First-principles data

Within r²SCAN, NaCaP [P-62m] is found to have a calculated min. direct gap of 1.752 eV.
Within PBE, cubic SrSnO3 is found to have a calculated electronic band gap of 0.96 eV. Experimentally, SrSnO3 (Pnma) has an optical gap of 3.88 eV (298 K, direct allowed, undoped sample, UV-visible absorption).
Within SevenNet-0 (machine-learned potential), TiNiAl2 [I4/mmm] is found to have a mean atomic volume of 14.2 A^3/atom.
PbV2O6 [C2/m] was studied in rev-vdW-DF2, where its shortest V nearest-neighbour distance equals 1.646 Å and its d_max from V to its first coordination shell equals 1.693 Å.
Within SevenNet-l3i5 (machine-learned potential), Sr2TiSnO6 [Pmm2] is found to have a mean atomic volume of 13.2 A^3/atom.
Within HSE06, a 2D form of Cu2WS4 (isotropic in-plane strain of +4%) is found to have a calculated min. direct gap of 2.611 eV.
24R-SiC [R3m] was studied in HSE06, where its calculated electronic band gap equals 2.66 eV. Experiment gives it a band gap of 2.73 eV (24-layer polytype, the lowest indirect exciton gap, at an unstated temperature).
Within r²SCAN, LaMnAu2 [P4/mmm] (+2% (001) biaxial strain) is found to have a magnetic moment of 1.05 μB/atom.
NiCr2Se4 [Fd-3m] (under uniaxial strain of -0.75% in the [001] direction) was studied in MACE-MPA-0 (machine-learned potential), where its mean atomic volume equals 19.3 A^3/atom.
Within LDA, ScSn3Ge4 [Pm-3m] is found to have a mean atomic volume of 22.6 A^3/atom.
ordered MoS1.25Se0.75 [P3m1] (+2% (0001) biaxial strain) was studied in rev-vdW-DF2, where its lattice strain Δd/d0 of the (0001) planes equals -0.991 %.
ordered In0.8Ga0.2As0.2Sb0.8 [R3m] was studied in PBE, where its formation enthalpy equals -0.13 eV atom⁻¹.
Within PBEsol, Zr2CN [R-3m] (-1% (0001) biaxial strain) is found to have a unit-cell edge length a of 3.231 Å, a c lattice constant of 16.10 Å, a calculated density of 7.134 g/cc, a mean nearest-neighbour (NN) spacing of 2.295 Å, a shortest N nearest-neighbour distance of 2.305 Å and a d_max from N to its first coordination shell of 2.305 Å.
Within PBE, RbNbO3 [Pm-3m] (remark: doubtful) is found to have a harmonic average of the effective mass of holes over crystal directions of 1.487 m₀.
NiSnO3 [R-3] was studied in TASK, where its largest atomic spin magnetic moment equals 1.738 μ_B.
A 2D form of NbW2S5Se was studied in PBEsol (remark: doubtful), where its electron work function equals 5.66 eV.
Within HSE06, ordered RuGe0.5Si0.5 [P21] (under uniaxial strain of -0.75% in the [010] direction) (remark: doubtful: the step to a band edge, which was taken from another method's bands, may not hold here) is found to have a calculated electronic band gap of 0.60 eV. Experimentally, unstrained RuGe0.5Si0.5 (alloy, P213) has a band gap of 0.2 eV (electrical transport).
Within PBE, In5S5Cl [P21/m] (+2.25% biaxial strain in the (001) plane) (remark: doubtful: the k-points may have missed a band edge, or a crossing of bands) is found to have a harmonic average of the effective mass of holes over crystal directions of 1.034 m₀.
Within PBEsol, Fe7Ru [P-6m2] (at 4 GPa) is found to have a mean atomic volume of 10.2 A^3/atom.
Within SCAN, Cr2PCl [R3m] is found to have a magnetic moment of 2.00 μB/atom.
Within PBEsol, Sr2YNbO6 [P4/mmm] (remark: doubtful: the gap is so narrow that the bands may be inverted) is found to have a harmonic average of the effective mass of holes over crystal directions of 0.682 m₀.
ScAlO3 [Pm-3m] was studied in PBEsol, where its calculated min. direct gap equals 2.270 eV.
ordered W0.5Mo0.5Ni [Pmm2] (+0.8% (100) biaxial strain) was studied in LAK (remark: doubtful), where its avg. Fermi velocity vF equals 3.412 10⁵ m/s.
BaMg2P2 [P-3m1] was studied in HSEsol, where its calculated min. direct gap equals 2.460 eV.
PtNiO2 [R-3m] was studied in PBEsol (remark: not the ground state), where its mean atomic volume equals 10.5 A^3/atom.
A sheet of VFeCl6 was studied in optB86b-vdW, where its electron work function equals 6.33 eV.
Within LDA, Ga2NP [P3m1] (remark: without LO-TO splitting) is found to have a highest optical phonon frequency at Γ of 579 cm⁻¹.
MnFePtPd [Pmmm] (at 5 GPa) was studied in PBEsol, where its mean atomic volume equals 13.2 A^3/atom.
Fe5Co4Ni [P4/mmm] was studied in PBEsol, where its magnetic moment equals 2.13 μB/atom. Measurements on Fe5Co4Ni (alloy, Im-3m) find a saturation moment per atom of 2.126 μB (300 K, VSM saturation at room temperature).
Within PET-OMat-S (machine-learned potential), delafossite PdCoO2 is found to have a mean atomic volume of 10.5 A^3/atom.
ordered Zr0.5Hf0.5O2 [P-4m2] (-1% (001) biaxial strain) was studied in HSE06@PBE, where its calculated electronic band gap equals 6.34 eV.
Within PBE, ordered Ga0.6Al0.4N [I-4m2] (under uniaxial strain of +0.5% in the [001] direction) is found to have a mean atomic volume of 11.3 A^3/atom.